Calculations on YB<sub>2</sub>C<sub>2</sub> (P4/mbm) with r2SCAN meta-GGA yield a density of 4.39 g/cm³, an energy above competing phases of -48 meV/atom, a cohesive energy of 6.88 eV/atom and a states at Fermi level of 0.18 per eV per atom. Calculations on Ga<sub>2</sub>BaGeS<sub>6</sub> (P1) with an optimally tuned hybrid with spin-orbit coupling yield a calculated band gap of 4.41 eV. As measured, Ga2BaGeS6 (R3) has a band gap of 3.37 eV. Calculations on intermetallic Cu<sub>3</sub>Au<sub>2</sub> (P4/m) with r2SCAN meta-GGA yield a volume of 14.0 Å³ per atom. Calculations on HgCd<sub>2</sub>O<sub>3</sub> (mercury cadmium oxide) (R-3m) with r2SCAN meta-GGA yield a density of 8.68 g/cm³, an energy above competing phases of 7 meV/atom and a cohesive energy of 2.83 eV/atom. Calculations on the (101) surface of MgZn<sub>2</sub>Te<sub>3</sub> (magnesium zinc telluride) (Cc) with r2SCAN meta-GGA yield a surface energy of 0.33 J/m². With r2SCAN meta-GGA, we obtain for Ag<sub>2</sub>GaAlTe<sub>4</sub> (silver gallium aluminum telluride) (I-4) a density of 5.56 g/cm³, an energy above competing phases of 1 meV/atom and a cohesive energy of 3.04 eV/atom. Calculations on barium hexafluorostannate (R-3) with r2SCAN+rVV10 yield a net magnetic moment of 0.00 μB per atom. Calculations on Sr2Ca2Bi2O (I4/mmm) with r2SCAN meta-GGA yield a calculated least direct gap of 1.27 eV.